First-principles data

compound & space group & case & method & remark & volume [Å³ per atom] & experimental value \\
\hline
PPtRu & F-43m & - & DFT (r2SCAN) & - & 14.4 & - \\
Al4AsN3 & Cm & - & MS-B86bl & - & 13.3 & - \\
CrCu2GeSe4 & I-42m & biaxially strained by +1.5% in the (001) plane & DFT (PBEsol) & - & 21.8 & - \\
Cr3Fe & Cmcm & -2.4% biaxial strain in the (001) plane & DFT (r2SCAN) & - & 11.0 & - \\
La3SnN2 & I4/mmm & - & DFT (r2SCAN) & - & 24.6 & - \\
Zr4In2AlGa & Cmmm & -2% biaxial strain in the (001) plane & DFT (r2SCAN) & - & 20.0 & - \\
Pt4SnSr & F-43m & - & DFT (r2SCAN) & - & 19.1 & - \\
MoSi4Ta2Ti & Pmm2 & - & DFT (r2SCAN) & - & 15.3 & - \\
Pb4S2SnTe3 & I4mm & biaxially strained by -0.8% in the (001) plane & hybrid DFT (HSE06) & - & 30.9 & - \\
Sr2ZrTaO6 & Fm-3m & - & vdW-DF3-opt2 & - & 13.7 & - \\
HfNiSi2 & Pmn21 & - & BEEF-vdW & - & 14.2 & - \\
BeCu2GeS4 & Ama2 & - & SevenNet-0 (machine-learned potential) & - & 17.7 & - \\
Na2AgTlF6 & R3 & - & hybrid DFT (HSE06) & - & 15.5 & - \\
NiAg8In5 & Amm2 & - & DFT (r2SCAN) & - & 18.6 & - \\
Br2OS & P21/m & - & rev-vdW-DF2 & - & 25.9 & - \\
Cu2Ga2La & P4/nmm & - & DFT (r2SCAN) & - & 18.3 & - \\
Cu2GeS3 & Cm & Imm2 ordered phase & DFT (PBEsol) & - & 18.0 & - \\
Ta2W3C2N3 & Amm2 & - & PET-MAD-S 1.6 (machine-learned potential) & - & 10.6 & - \\
Fe4HfPd & F-43m & - & DFT (r2SCAN) & - & 13.7 & - \\
HSScSe & Cmc21 & biaxially strained by +3% in the (010) plane & PET-MAD-S 1.6+D3(BJ) (machine-learned potential) & - & 22.4 & - \\
AgFeSnSe4 & Imma & +1% biaxial strain in the (001) plane & SevenNet-0 (machine-learned potential) & - & 23.3 & - \\
ordered Hf0.5Ti2.5C2 & P3m1 & - & OFR2 & - & 12.7 & - \\
Sb2Se2Te & R-3m & - & HSE06+D3 & - & 28.7 & Sb2Se2Te (R3m): volume 28.79 Å³/atom (diffraction) \\
ordered Mg0.5Zn0.5SnP2O8 & C2/m & biaxially strained by +3% in the (001) plane & DFT (r2SCAN) & - & 12.0 & - \\
RhCo2Ni9 & P4/mmm & - & DFT (r2SCAN) & - & 10.9 & - \\
C17H15PO4 & P1 & - & rVV10 & doubtful: the cell isn't fully relaxed & 9.4 & - \\
PtSi3TiW & Amm2 & - & DFT (PBEsol) & - & 14.3 & - \\
As2ClHoO4 & P4/mmm & - & hybrid DFT (HSE06) & - & 13.9 & - \\
CsRbPdGe2 & P-6m2 & - & HISS+SOC & - & 45.3 & - \\
Ti3Ni4 & I4/mmm & - & GAM & - & 13.3 & Ti3Ni4 (R-3): volume 13.03 Å³/atom (293 K, diffraction) \\
Cd2SeTe & P4/nmm & - & rev-vdW-DF2 & doubtful: two programs disagree under rev-vdW-DF2 & 25.5 & - \\
Ta2TiWCo8 & P-4m2 & at 4 GPa & DFT (PBEsol) & - & 11.7 & - \\